Computed values

DFT-PBE run on Ga1 O4 P1 in I-4, No. 82 finished: volume = 15.6 Å³/atom; vs measured: Ga1 O4 P1 (P3121): volume = 12.74 Å³/atom (293 K, diffraction)
DFT-PBE run on GeS in R3m, -1% uniaxial strain along [0001] finished: volume = 20.9 Å³/atom; vs measured: unstrained GeS (Pnma): volume = 20.48 Å³/atom (diffraction)
DFT-PBEsol run on AuAgSn3 in C2 finished: volume = 23.7 Å³/atom
revPBE+D3(BJ) run on Bi1 Na1 Se2 in R-3m, No. 166 finished: volume = 25.7 Å³/atom
MEAM (force field) run on Cu4 Ni3 in C2/m, No. 12, under uniaxial strain of +1% in the [010] direction finished: volume = 11.5 Å³/atom
PBE+D3(BJ) run on InGaTe2 in P63mc finished: volume = 32.4 Å³/atom
DFT-PBEsol run on cotunnite (PbCl2), under uniaxial strain of -1.6% in the [100] direction finished: volume = 25.4 Å³/atom; vs measured: unstrained PbCl2 (Pnma): volume = 25.91 Å³/atom (diffraction)
PET-OMat-S+D3(BJ) (machine-learned potential) run on Ga1 In3 S2 Se2 in P3m1, No. 156, ε_biax = -1% in the (0001) plane finished: volume = 26.3 Å³/atom
DFT-PBEsol run on La2NiO4 in I4/mmm finished: volume = 12.9 Å³/atom; vs measured: volume = 13.61 Å³/atom (diffraction)
DFT-PBE run on Co2 Fe3 Ni7 in Pmmm, No. 47 finished: volume = 11.1 Å³/atom
PET-OMat-S (machine-learned potential) run on Ca3 P2 in P-3m1, No. 164, under uniaxial strain of +1% in the [11-20] direction (remark: doubtful: it relaxed to a cell whose proportions differ from the given one's by over 8%) finished: volume = 26.7 Å³/atom
DFT-PBE run on Hf1 O8 Si1 Zr2 in I-4m2, No. 119 finished: volume = 12.4 Å³/atom